DFT results

cubic ZrCoNi4 (F-43m, no. 216)
functional: r²SCAN
theoretical density: 8.61 g cm⁻³
atomization energy per atom: 5.10 eV atom⁻¹
N(E_F): 0.623 per eV per atom

tetragonal Au2SeO4 (I41/a, no. 88), non-spin-polarized
functional: GGA-PBE
volume per atom: 53.3 Å³/atom

Li2Ag7Al3 (I4/mmm)
functional: r²SCAN
shear modulus μ: 30 GPa
Young's modulus of elasticity: 81 GPa

monoclinic Na4CuTeO6 (C2/m, no. 12)
functional: r²SCAN
volume per atom: 11.9 Å³/atom

tetragonal RbAlS2 (I-42d, no. 122)
functional: HSE
calculated smallest valence-to-conduction band separation at the same k-point: 4.84 eV

orthorhombic Tm2Pt (Pnma, no. 62)
functional: GGA-PBE
volume per atom: 24.1 Å³/atom

monoclinic Fe5(OH)2F8 (Cm, no. 8)
functional: r²SCAN+U
volume per atom: 11.2 Å³/atom

monoclinic AlBO3 (C2/c, no. 15)
functional: GGA-PBEsol
theoretical density: 3.79 g cm⁻³

RbCa2InBr6 (Amm2)
functional: r²SCAN+rVV10
theoretical density: 3.91 g cm⁻³
energy above the convex hull of competing phases: 0 meV atom⁻¹
atomization energy per atom: 3.63 eV atom⁻¹

hexagonal NaNbTe2 (P63/mmc, no. 194)
functional: r²SCAN
net magnetic moment μ: 0.00 μ_B/atom

monoclinic Li2CuCl4 (C2/m, no. 12)
functional: r²SCAN
volume per atom: 19.2 Å³/atom

rhombohedral CsLaTe2 (R-3m, no. 166)
functional: GGA-PBE
theoretical density: 4.96 g cm⁻³
energy above the convex hull of competing phases: -86 meV atom⁻¹
atomization energy per atom: 3.95 eV atom⁻¹

rhombohedral CsClO3 (R3m, no. 160)
functional: HSE
calculated smallest valence-to-conduction band separation at the same k-point: 7.20 eV
theoretical density: 3.43 g cm⁻³
energy above the convex hull of competing phases: 144 meV atom⁻¹
experiment: density = 3.57 g/cm³ (hexagonal, 298 K)

tetragonal Mn2FeOF5 (P-421m, no. 113)
functional: r²SCAN
theoretical density: 4.22 g cm⁻³
energy above the convex hull of competing phases: 21 meV atom⁻¹
atomization energy per atom: 4.65 eV atom⁻¹

Lu3Ni2TaO9 (Pna21)
functional: r²SCAN+U
volume per atom: 11.2 Å³/atom

orthorhombic LaSI (Pnma, no. 62)
functional: GGA-PBE
volume per atom: 29.4 Å³/atom

monoclinic CrTi2Te4 (C2/m, no. 12)
functional: GGA-PBE
net magnetic moment μ: 0.40 μ_B/atom

rhombohedral NaBeAsO4 (R-3m, no. 166)
functional: r²SCAN+rVV10
net magnetic moment μ: 0.00 μ_B/atom

EuZnPBr (R-3m)
functional: r²SCAN+rVV10
volume per atom: 24.7 Å³/atom

orthorhombic VFeB3 (Cmcm, no. 63)
functional: r²SCAN
ΔH_f: -0.57 eV atom⁻¹

cubic Re2Co21B6 (Fm-3m, no. 225)
functional: r²SCAN
volume per atom: 9.6 Å³/atom
experiment: volume = 10.02 Å³/atom (diffraction)

hexagonal CsCoF4 (P-62m, no. 189)
functional: r²SCAN+U
calculated band-gap energy: 2.43 eV

orthorhombic Ba4GeSiO4 (Pmn21, no. 31)
functional: r²SCAN
net magnetic moment μ: 0.00 μ_B/atom

Be3P2 (P-3m1)
functional: r²SCAN
theoretical density: 2.42 g cm⁻³
atomization energy per atom: 3.79 eV atom⁻¹
N(E_F): 0.081 per eV per atom
experiment: Be3P2 (cubic, anti-Mn2O3 type, Ia-3): density = 2.25 g/cm³ (298 K)

rhombohedral LiHgO (R-3m, no. 166)
functional: r²SCAN
calculated band-gap energy: 1.20 eV

triclinic K2Nb2MoO9 (P1, no. 1)
functional: r²SCAN
ΔH_f: -2.55 eV atom⁻¹

tetragonal SrCu2Sb2 (P4/nmm, no. 129)
functional: r²SCAN
volume per atom: 22.4 Å³/atom

Na4GeO4 (P-1)
functional: DD-r²SCANH with spin-orbit coupling
calculated band-gap energy: 6.96 eV

orthorhombic URe2SiC (Cmcm, no. 63)
functional: r²SCAN
theoretical density: 13.80 g cm⁻³
energy above the convex hull of competing phases: 16 meV atom⁻¹
atomization energy per atom: 6.93 eV atom⁻¹
N(E_F): 0.64 per eV per atom

orthorhombic Na2LiPO4 (Pmn21, no. 31)
functional: DD-r²SCANH
bandgap difference (lowest direct − fundamental, DD-r2SCANH): 0.00 eV

BiSn2Se2I3 (P3m1)
functional: r²SCAN+rVV10
ΔH_f: -0.47 eV atom⁻¹

orthorhombic Cs3Au4Tl (Pmmn, no. 59)
functional: r²SCAN
theoretical density: 7.68 g cm⁻³
atomization energy per atom: 2.40 eV atom⁻¹
N(E_F): 0.174 per eV per atom